With PET-MAD-S 1.6 (machine-learned potential), we obtain for a 2D sheet of SnGeTe2 (biaxially strained in plane by +2%) (remark: doubtful: it relaxed to a cell whose proportions differ from the given one's by over 8%) an energy relative to the unstrained cell of 5.053 meV/atom and a mean in-plane stress, positive in tension of 0.749 N/m.

With HSE06@PBE, we obtain for NaBeAs in P63/mmc, No. 194 a calculated band gap of 2.01 eV.

Calculations on NbWCo4 in P-6m2, No. 187 with PBEsol yield a density of states within about 0.4 eV of the Fermi level of 1.487 states/eV per atom.

With PET-OMat-S (machine-learned potential), we obtain for TaRuRhCo in Pmmm, No. 47 (-1.5% strain applied along the [010] axis) an energy relative to the unstrained cell of 2.158 meV/atom and a uniaxial stress, positive in tension of -3.197 GPa.

Calculations on InGaGe in P63/mmc with PBEsol yield a lowest optical phonon at the zone centre (negative if imaginary) of -86.66 cm⁻¹.

Calculations on Sr4Al2TaNbO12 in I4/mmm, No. 139 with PBE yield a density of 5.855 g/cm³, a mean distance to the nearest neighbour of 2.100 Å, a lattice constant a of 5.599 Å and a mean distance from the Sr site to its 12 nearest neighbours of 2.803 Å.

As measured, Ga (Cmce) has a volume of 19.47 Å³/atom (diffraction). Calculations on Ga in Cmce, No. 64 with PBEsol yield a volume of 19.0 Å³ per atom.

With PBE+U, we obtain for FeZr2O5 in Cmcm, No. 63 a net moment of 0.50 μB per atom.

With r2SCAN, we obtain for Mn2PBr in Cm (+1% uniaxial strain along [100]) a net moment of 0.00 μB per atom.

With PBE, we obtain for Pr3ZnC in Pm-3m (on the lattice of Pr3CdC) a density of states within about 0.2 eV of the Fermi level of 4.140 states/eV per atom, a spin polarisation near the Fermi level of 76.14 % and a largest spin moment on one atom of 1.986 μB.

With PBE+U, we obtain for Eu2Re3Os in P63/mmc a lattice constant a of 5.426 Å and a lattice constant c of 9.050 Å.

Calculations on GaBAsSb in Pmm2, No. 25 with PET-MAD-S 1.6 (machine-learned potential) (remark: without LO-TO splitting) yield a top optical phonon of 573 cm⁻¹.